Simulation summary

When PdPt3Ge2Si2 [Pm] is calculated with PBEsol, the formation energy is -0.62 eV/atom. We ran PBE on a nanosheet of Bi6Sb2Se7S5 (remark: doubtful) and found that its ionization potential is 5.85 eV. We ran PET-OMat-S (machine-learned potential) on the point defect Sb_Ge (site 2 of 2) in Pt2Ge [P31m] (site fraction 1/9) and found that its substitution energy is 0.71 eV. When a nanosheet of PbSnO2 [P4/nmm] (4-layer slab) is calculated with PBE+D3(BJ), the theoretical band gap is 0.79 eV. When the (11-20) facet of SbAs [R3m] (10.1 Å thick film) is calculated with PBE (remark: doubtful: it includes the strain energy of another functional's geometry), the surface energy is 0.36 J/m2. When ordered Si0.5Ge0.5O2 [C2221] is calculated with PET-OMAD-S (machine-learned potential), the energy of mixing from SiO2 and GeO2 in the P41212 structure is 13.30 meV/atom. When the (11-20) facet of Si2CGe [P3m1] (8.6 Å thick film) is calculated with LDA, the ionization potential is 4.63 eV. We ran PBEsol on KI [Fm-3m] and found that its formation energy is -1.64 eV/atom. As measured, KI (Fm-3m) has a formation enthalpy of -327.9 kJ/mol (compiled standard enthalpy). When the (11-20) facet of ordered ZnSe0.5S0.5 [P3m1] (3.9 Å thick film) is calculated with PET-MAD-S 1.6 (machine-learned potential), the surface energy is 0.37 J/m2. We ran GFN1-xTB (tight binding) on the neutral point defect Ge_Si (site 2 of 3) in ordered Ge0.125Si0.875 [R3] (32 atoms per supercell) and found that its density of states within about 0.4 eV of the Fermi level is 0.238 states/eV per atom. When Ni3S2 [R32] is calculated with r2SCAN, the formation energy is -0.45 eV/atom. Experiment gives it a formation enthalpy of -48.5 kcal/mol (heazlewoodite). We ran PBE on the (11-20) surface of RuIrSi4 [R-3m] (4.0 Å film) and found that its surface energy is 1.19 J/m2. We ran PET-OMat-S (machine-learned potential) on Cd-site vanadium in ordered CdTe0.5Se0.5 [P-4m2] (site fraction 1/16) and found that its substitution energy is 1.14 eV. When the (010) facet of TaWO4 [Cmmm] (14.2 Å thick film) is calculated with PBE, the mean distance to the nearest neighbour is 1.979 Å, the distance between the film's outermost nuclei is 13.84 Å and the shortest distance between two atoms is 1.857 Å. When Li2AuGa [F-43m] is calculated with PBEsol, the density of states within about 0.2 eV of the Fermi level is 0.296 states/eV per atom and the mean Fermi velocity is 10.39 10⁵ m/s. When the point defect Se_Sb (next to 1 Cd and 3 Sn) in CdSnSb2 [R3m] (site fraction 1/14) is calculated with PBE, the substitution energy is -0.17 eV.